Task: estimate the GGA-PBE result for La7Pt3 (P63mc).
Answer: cell volume per atom 30.9 Å³ per atom

Q: What does r²SCAN give for ZnNiLa (P-62m, No. 189)?
A: The modulus of elasticity in shear is 23 GPa and the Young modulus is 64 GPa.

Task: estimate the r²SCAN result for LaKSiSe4 (P21, No. 4).
Answer: B0 20 GPa

Q: What does r2SCAN+rVV10 give for In3RbS5 (P2/m, No. 10)?
A: The cell volume per atom is 24.5 Å³ per atom.

Task: estimate the r²SCAN result for UCoBN (P4/nmm).
Answer: formation energy -0.94 eV atom⁻¹

Task: estimate the GGA-PBEsol result for Rh3ScB (P4/m, No. 83).
Answer: crystal density 9.00 g/cm3 and DOS at the Fermi level 0.66 per eV per atom

Task: estimate the GGA-PBE result for cesium hexafluoroniobate (CsNbF6) (R-3m, No. 166).
Answer: formation energy -3.20 eV atom⁻¹

Task: estimate the r2SCAN+rVV10 result for Cs2RbBiCl6 (P21/c).
Answer: cell volume per atom 36.1 Å³ per atom

Q: What does r²SCAN give for CuMn3O4 (R3m)?
A: The net magnetic moment μ is 0.00 μ_B/atom.

Task: estimate the r²SCAN result for NaLiPtZn (F-43m).
Answer: modulus of elasticity in shear 25 GPa and Young modulus 66 GPa

Q: What does r²SCAN give for Ba2RuO6B (R3m, No. 160)?
A: The net magnetic moment μ is 0.00 μ_B/atom.

Q: What does a learned potential, on a structure that the potential relaxed and DFT didn't give for LiRuIn2 (Fm-3m)?
A: The volume after relaxation with a machine-learning interatomic potential instead of DFT is 16.62 Å³ per atom, the MLIP formation energy (MLIP-relaxed structure, no DFT relaxation) is -0.193 eV atom⁻¹ and the MLIP energy above competing phases (MLIP-relaxed structure, no DFT relaxation) is 43 meV/atom.
Experimentally, LiRuIn2 (Fm-3m) has a volume of 16.69 Å³/atom (diffraction).